DFT-PBEsol predicts that cubic ScPt₂ (Fd3̄m) has a Voigt-Reuss-Hill Poisson ratio ν_VRH of 0.300, a longitudinal sound velocity v_l (polycrystalline) of 4.807 km s⁻¹, an isotropic aggregate V_S of 2.567 km s⁻¹ and a Debye temperature (elastic) of 331.6 K. Experimentally, PbF2 (Fm-3m) has a Poisson's ratio of 0.334 (fluorite, single crystal, 298 K, Hill average of single-crystal constants, resonance), a longitudinal speed of sound of 3.407 km/s (fluorite, single crystal, 298 K, Hill average of single-crystal constants, resonance), a transverse speed of sound of 1.7 km/s (fluorite, 298 K, Hill average of single-crystal elastic constants, resonance) and a Debye temperature of 218.8 K (fluorite, 298 K, from elastic constants, from room-temperature elastic constants, Hill average, resonance). r2SCAN+rVV10 predicts that cubic PbF₂ (Fm3̄m) has a Voigt-Reuss-Hill Poisson ratio ν_VRH of 0.363, a longitudinal sound velocity v_l (polycrystalline) of 3.788 km s⁻¹, an isotropic aggregate V_S of 1.755 km s⁻¹ and a Debye temperature (elastic) of 228.6 K. DFT-PBEsol gives orthorhombic Ta₂CoNi (Pmmm) a Voigt-Reuss-Hill Poisson ratio ν_VRH of 0.384, a longitudinal sound velocity v_l (polycrystalline) of 4.649 km s⁻¹, an isotropic aggregate V_S of 2.015 km s⁻¹ and a Debye temperature (elastic) of 282.9 K. DFT-PBEsol gives half-Heusler VFeSb a Voigt-Reuss-Hill Poisson ratio ν_VRH of 0.340, a longitudinal sound velocity v_l (polycrystalline) of 5.709 km s⁻¹, an isotropic aggregate V_S of 2.811 km s⁻¹ and a Debye temperature (elastic) of 376.0 K. DFT-PBEsol gives A15 V₃Pt (Pm3̄n) a Voigt-Reuss-Hill Poisson ratio ν_VRH of 0.308, a longitudinal sound velocity v_l (polycrystalline) of 5.966 km s⁻¹, an isotropic aggregate V_S of 3.142 km s⁻¹ and a Debye temperature (elastic) of 440.0 K. As measured, RbBr (Fm-3m) has a Poisson's ratio of 0.29 (polycrystal, 298 K), a longitudinal speed of sound of 2.58 km/s (B1, polycrystal), a transverse speed of sound of 1.403 km/s (isotropic speed) and a Debye temperature of 130 K (measured at about half the Debye temperature). DFT-PBEsol predicts that rock-salt RbBr (Fm-3m) has a Voigt-Reuss-Hill Poisson ratio ν_VRH of 0.287, a longitudinal sound velocity v_l (polycrystalline) of 2.606 km s⁻¹, an isotropic aggregate V_S of 1.425 km s⁻¹ and a Debye temperature (elastic) of 138.1 K. When unstrained GaP (F-43m) is measured, the Poisson's ratio is 0.244 (isotropic average of measured elastic constants), the longitudinal speed of sound is 6.32 km/s (298 K) and the transverse speed of sound is 3.75 km/s. When unstrained GaP (zincblende, F-43m) is measured, the Debye temperature is 460 K (300 K). DFT-PBEsol gives GaP (-2.4% (001) biaxial strain) a Voigt-Reuss-Hill Poisson ratio ν_VRH of 0.265, a longitudinal sound velocity v_l (polycrystalline) of 6.256 km s⁻¹, an isotropic aggregate V_S of 3.537 km s⁻¹ and a Debye temperature (elastic) of 434.8 K. In experiments on BP (F-43m), the Poisson's ratio is 0.19, the Vickers hardness is 33 GPa (indentation) and the Debye temperature is 975 K (adamantine, single crystal). DFT-PBEsol gives zinc-blende BP (F-43m) a Voigt-Reuss-Hill Poisson ratio ν_VRH of 0.134, a Vickers hardness predicted by an empirical model of 24.77 GPa, a longitudinal sound velocity v_l (polycrystalline) of 11.36 km s⁻¹, an isotropic aggregate V_S of 7.383 km s⁻¹ and a Debye temperature (elastic) of 1067 K. DFT-PBEsol gives pyrite-type RuS2 (Pa-3) a Voigt-Reuss-Hill Poisson ratio ν_VRH of 0.226, a longitudinal sound velocity v_l (polycrystalline) of 7.693 km s⁻¹, an isotropic aggregate V_S of 4.579 km s⁻¹ and a Debye temperature (elastic) of 619.3 K. Measurements on AlAs (F-43m) find a Poisson's ratio of 0.3 (zincblende), a Vickers hardness of 5 GPa (zincblende), a longitudinal speed of sound of 5.7 km/s (approximate, derived from GaAs/AlAs superlattice line frequencies with elastic model, along growth axis, Raman folded acoustic phonons) and a Debye temperature of 417 K (sphalerite). DFT-PBEsol gives AlAs a Voigt-Reuss-Hill Poisson ratio ν_VRH of 0.269, a Vickers hardness predicted by an empirical model of 5.977 GPa, a longitudinal sound velocity v_l (polycrystalline) of 5.819 km s⁻¹, an isotropic aggregate V_S of 3.273 km s⁻¹ and a Debye temperature (elastic) of 381.8 K. DFT-PBEsol gives antifluorite K₂Te a Voigt-Reuss-Hill Poisson ratio ν_VRH of 0.296, a longitudinal sound velocity v_l (polycrystalline) of 3.043 km s⁻¹, an isotropic aggregate V_S of 1.639 km s⁻¹ and a Debye temperature (elastic) of 154.6 K.